When NiAs-type CrSb is calculated with WC, the magnetic moment is 1.33 μB/atom.
When TaW (No. 65) is calculated with r2SCAN, the V/N is 16.8 Å3/atom.
When Ca2TiGeO6 (R3) is calculated with PBE (remark: without LO-TO splitting), the maximum zone-center phonon frequency (no LO-TO splitting) is 656 cm-1.
When Pb3CdTe4 (Imma) (-2.4% biaxial strain in the (100) plane, other dimensions held) is calculated with PET-OMAD-S (machine-learned potential), the strain energy is 15.30 meV/atom and the average in-plane stress (tensile positive) is -3.463 GPa.
We ran PBE on TiMoAl2 (No. 47) (under 3 GPa) and found that its D(E) averaged from about 0.2 eV below to about 0.2 eV above EF is 0.564 states/eV per atom.
We ran PBEsol on Fe5Pt3Ni2 (No. 123) (biaxially strained by -4.5% in the (100) plane, cell otherwise fixed) and found that its D(E) averaged from about 0.2 eV below to about 0.2 eV above EF is 0.818 states/eV per atom, its near-EF spin polarization is -34.19 %, its maximum spin magnetic moment on a single atom is 2.613 Bohr magnetons and its average in-plane stress (tensile positive) is -31.48 GPa.
When Ba2MgCl6 (No. 164) is calculated with PET-MAD-S 1.6 (machine-learned potential), the V/N is 29.0 Å3/atom.
We ran MACE-MPA-0 (machine-learned potential) on KBiO3 (No. 221) (keeping the KNbO3 lattice) (remark: without LO-TO splitting) and found that its maximum zone-center phonon frequency (no LO-TO splitting) is 741 cm-1.
We ran rev-vdW-DF2 on ordered Sn0.5Ge0.5Se (No. 31) (biaxially strained by +1.6% in the (010) plane, cell otherwise fixed) and found that its CBM effective mass is 0.28 m_e.
When ordered Sc0.5Ga0.25Al0.25N (No. 156) is calculated with LAK, the orientationally averaged effective hole mass (harmonic average) is 3.528 m_e.
When CdMnTe2 (No. 6) is calculated with LDA (VWN), the magnetic moment is 0.00 μB/atom.
We ran HSE06@PBE on M'-YTaO4 (No. 13) and found that its calculated VBM–CBM gap is 5.96 eV. Experimentally, YTaO4 (P2/c) has an optical gap of 5.1 eV (at an unstated temperature, from absorption and luminescence, on a powder).
When ordered CuScS1.5Se0.5 (No. 5) (uniaxial [100] strain of -3%) is calculated with SCAN, the calculated VBM–CBM gap is 1.28 eV.
When SnSi2Ge3 (No. 119) (under biaxial strain of -0.75% in the (001) plane) is calculated with PBE (remark: without LO-TO splitting), the maximum zone-center phonon frequency (no LO-TO splitting) is 381 cm-1.
We ran PET-OMat-S (machine-learned potential) on CaB2CrO6 (No. 148) and found that its GH is 51.08 GPa, its Young's modulus (Voigt–Reuss–Hill average) is 133.3 GPa, its c11 is 249.5 GPa, its c12 is 93.82 GPa, its c13 is 67.81 GPa and its c33 is 130.3 GPa.
We ran PBE+D4 on ordered Cd0.125Zn0.875Te (No. 160) (under biaxial strain of +1% in the (0001) plane) and found that its calculated direct band gap is 0.875 eV.